First-principles data

Within rSCAN, rhombohedral KNbO3 [R3m] is found to have a volume of 13.2 Å^3/atom. Experiment gives KNbO3 (P4mm) a volume of 12.98 Å³/atom (diffraction).
Within DFT (PBE), rhombohedral MnMgO2 [R-3m, no. 166] (remark: not the ground state) is found to have a volume of 10.4 Å^3/atom.
Within r2SCAN meta-GGA, hexagonal GaP is found to have a volume of 20.3 Å^3/atom. Experiment gives GaP (F-43m) a volume of 20.24 Å³/atom (diffraction).
Within PET-OMAD-S (machine-learned potential), monoclinic W2InCuO8 [C2/c, no. 15] ((001) biaxial strain, ε = +0.5%) is found to have a volume of 11.6 Å^3/atom. Measurements on unstrained W2InCuO8 (C2/c) find a volume of 11.68 Å³/atom (diffraction).
Within DFT (PBEsol), trigonal ZnPb2S2Se [P3m1, no. 156] is found to have a volume of 22.9 Å^3/atom.
In3GaSe2S2 [R3m] (+2.4% biaxial strain in the (0001) plane) was studied in r²SCAN+D3(BJ), where its volume equals 27.4 Å^3/atom.
Within DFT-LDA, Mn [Fm-3m] is found to have a volume of 10.1 Å^3/atom. Experimentally, Mn (I-43m) has a volume of 12.21 Å³/atom (298 K, diffraction).
Within DFT (PBEsol), Ba2PbSnSe6 [P4/mmm] is found to have a volume of 30.6 Å^3/atom.